Calculated properties

Q: What does r2SCAN+rVV10 give for the lanthanum tin antimonide La4SnSb2 (I-42d)?
A: The reflectance at a wavelength of 450 nm is 42 %, the reflectance at a wavelength of 550 nm is 37 %, the reflectance at a wavelength of 633 nm is 33 % and the reflectance at a wavelength of 650 nm is 33 %.

Q: What does r²SCAN give for the Y-Pd-In compound YPd4In6 (I-42m)?
A: The principal component of the electric field gradient at the yttrium site is 6.61 ×10²¹ V/m², the EFG asymmetry parameter η at the Y site is 0.00, the principal component of the electric field gradient at the palladium site is -4.14 ×10²¹ V/m², the EFG asymmetry parameter η at the Pd site is 0.97, the modulus of the palladium nuclear quadrupole coupling e²Qq/h is 66.1 MHz and the highest ν_NQR(Pd) is 17.6 MHz.

Task: estimate the r²SCAN result for the nickel rhodium palladium silicide Ni2RhPdSi2 (P4mm).
Answer: principal component of the electric field gradient at the nickel site 2.04 ×10²¹ V/m², EFG asymmetry parameter η at the Ni site 0.37, modulus of the nickel nuclear quadrupole coupling e²Qq/h 7.98 MHz, highest ν_NQR(Ni) 4.08 MHz, principal component of the electric field gradient at the rhodium site -4.43 ×10²¹ V/m² and EFG asymmetry parameter η at the Rh site 0.00

Q: What does r²SCAN give for the barium gallium fluoride BaGaF5 (C2/c)?
A: The volume is 16 Å³/atom.
Experimentally, BaGaF5 (P212121) has a volume of 14.02 Å³/atom (diffraction).

Q: What does r²SCAN give for the strontium platinum indium silicide Sr2Pt3InSi4 (P-4m2)?
A: The colour parameter L* is 73, the a* is 7, the yellowness (b*) is 4 and the C* is 8.

Task: estimate the r²SCAN result for the Mg-Hf-Pd compound MgHf2Pd9 (P4/mmm).
Answer: modulus of rigidity (G) 71.5 GPa, Young's modulus 188 GPa, Poisson ratio 0.32, ρ_calc 11.9 g/cm^3, modulus of hydrostatic compression 170 GPa and universal elastic anisotropy (A_U) 0.80

Task: estimate the r²SCAN result for the Rh-Ir-Ga compound RhIr4Ga5 (P4/mmm).
Answer: electronic density of states N(E_F) with SO coupling 0.26 per eV per atom

Q: What does r²SCAN give for sillimanite (Al2SiO5) (Pnma)?
A: The ⟨V_Bader⟩(Al) is 3.4 Å³, the ⟨V_Bader⟩(Si) is 2.7 Å³ and the ⟨V_Bader⟩(O) is 14.7 Å³.

Q: What does r²SCAN give for N1 S3 Sm3 (Pnma)?
A: The single-crystal elastic constant C44 is 45.0 GPa, the single-crystal elastic constant C55 is 38.1 GPa and the single-crystal elastic constant C66 is 27.2 GPa.

Task: estimate the r2SCAN+rVV10 result for the barium gold phosphide BaAu2P (I-4m2).
Answer: maximum ρλ over the transport axes 28.2 ×10⁻¹⁶ Ω m²

Q: What does r²SCAN give for As3 C1 Sc8 Se4 (R-3m)?
A: The arsenic 4p occupation number per atom is 4.1, the mean energy of the filled arsenic 4p states measured from the Fermi level is -3.40 eV, the selenium 4p occupation number per atom is 4.8 and the mean energy of the filled selenium 4p states measured from the Fermi level is -4.56 eV.

Task: estimate the r²SCAN result for the magnesium silicide Mg5Si3 (P4/ncc).
Answer: imaginary dielectric function ε_2 (interband only) at 0.5 eV 37, imaginary dielectric function ε_2 (interband only) at 0.75 eV 32, imaginary dielectric function ε_2 (interband only) at 1 eV 18, imaginary dielectric function ε_2 (interband only) at 1.25 eV 15, imaginary dielectric function ε_2 (interband only) at 1.5 eV 19 and imaginary dielectric function ε_2 (interband only) at 2 eV 29